DFT results

- PdCo₃ (Imm2, orthorhombic), under uniaxial strain of -1% in the [100] direction: DFT (PBEsol) magnetization M 1.4 μB per atom
- SrCaHfRuO6 (F-43m): DFT (PBE) magnetization M 0.2 μB per atom
- RuSrO₃ (I4/mcm, tetragonal): r2SCAN meta-GGA magnetization M 0.4 μB per atom; vs experimental value: RuSrO3 (orthorhombic): saturation moment per atom = 0.28 μB (low temperature)
- Al₂CoMn (P4/mmm, tetragonal): r2SCAN meta-GGA magnetization M 0.6 μB per atom
- CsCl-type SiCo: DFT (PBEsol) magnetization M 0.3 μB per atom
- VTi₂WO₈ (C222, orthorhombic), under uniaxial strain of +1.2% in the [010] direction: DFT (PBE) magnetization M 0.2 μB per atom
- MoVSe₂Te₂ (P3m1, trigonal), same cell size and shape as WMoSe₂Te₂: DFT-LDA magnetization M 0.1 μB per atom
- Co3Cu4Ga (P3m1): DFT (PBEsol) magnetization M 0.6 μB per atom
- FeSi (P213), on the lattice of RuSi: r2SCAN meta-GGA magnetization M 0.9 μB per atom; vs experimental value: unstrained FeSi (phase not stated): saturation moment per atom = 0.1 μB (5 K, disordered alloy, per Fe atom, magnetisation measurements)
- AlFeCo₂ (Cmmm, orthorhombic): DFT (PBE) magnetization M 1.2 μB per atom; vs experimental value: AlFeCo2 (Fm-3m): saturation moment per atom = 1.35 μB (polycrystal, 4.2 K, SQUID magnetometry)
- PtV₃Si₄ (Pm, monoclinic): DFT (PBEsol) magnetization M 0.1 μB per atom
- Ba2TiVS6 (P-3m1), -1% biaxial strain in the (0001) plane: r2SCAN meta-GGA magnetization M 0.1 μB per atom
- In₁₃Co₉Sr₄ (P6̄m2, hexagonal): DFT (PBE) magnetization M 0.1 μB per atom
- NiTeO₄ (P2₁/c, monoclinic): r2SCAN meta-GGA magnetization M 0.0 μB per atom
- VTaSe4 (P-6m2), -3% biaxial strain in the (0001) plane: DFT-LDA magnetization M 0.1 μB per atom
- NaLiFe2F6 (Amm2), -2% uniaxial strain along [001]: DFT-LDA magnetization M 0.8 μB per atom
- Ni₆FeOs (C2/m, monoclinic), ε_biax = +3% in the (001) plane, all other strains zero: DFT (PBE) magnetization M 0.6 μB per atom
- CoFe₃B₄ (Pm, monoclinic), ε_biax = -2.25% in the (001) plane, all other strains zero: DFT (PBE) magnetization M 0.4 μB per atom
- VHf₃S₈ (P2/m, monoclinic): DFT-LDA magnetization M 0.1 μB per atom
- PtNi (R3̄m, rhombohedral): DFT (PBE) magnetization M 0.5 μB per atom; vs experimental value: PtNi (disordered, Fm-3m): saturation moment per atom = 0.25 μB (disordered, vibrating sample magnetometer)
- Ni2TeO (P4/mmm): DFT (PBEsol) (remark: not the ground state) magnetization M 0.2 μB per atom
- Rb2B2VO6 (R-3m): PBE+U magnetization M 0.1 μB per atom
- ζ-Mn₂N (Pbcn, orthorhombic): r2SCAN meta-GGA magnetization M 1.7 μB per atom
- AgCo₃ (Pmmm, orthorhombic), ε_biax = +3% in the (001) plane, all other strains zero: DFT (PBE) magnetization M 1.3 μB per atom
- IrTiBr₆ (C2, monoclinic): DFT (PBEsol) magnetization M 0.1 μB per atom
- TiVGe₂ (Pmmn, orthorhombic), same cell size and shape as HfTiGe₂: revPBE magnetization M 0.1 μB per atom
- Pb₂MnCa (I4̄m2, tetragonal): DFT-LDA magnetization M 0.0 μB per atom
- BiCoTi (F4̄3m, cubic), same cell size and shape as ZrCoBi: r2SCAN meta-GGA (remark: doubtful) magnetization M 0.0 μB per atom
- CoPdCu (P3m1): DFT (PBE) magnetization M 0.7 μB per atom
- Al₂FeLa₃O₉ (P3̄m1, trigonal), shear strain of +5.4% between the [11̄00] and [112̄0] directions: DFT (PBE) (remark: doubtful) magnetization M 0.3 μB per atom
- MnSe₂ (Pa3̄, cubic), +3% biaxial strain parallel to (001): DFT (PBE) (remark: not the ground state) magnetization M 0.4 μB per atom; vs experimental value: MnSe2 (P-3m1): saturation moment per atom = 1.3 μB (monolayer, film, approximate, MBE-grown on GaSe-seeded GaAs)
- TaTiPb₂O₆ (P4/mmm, tetragonal): DFT (PBE) (remark: doubtful) magnetization M 0.1 μB per atom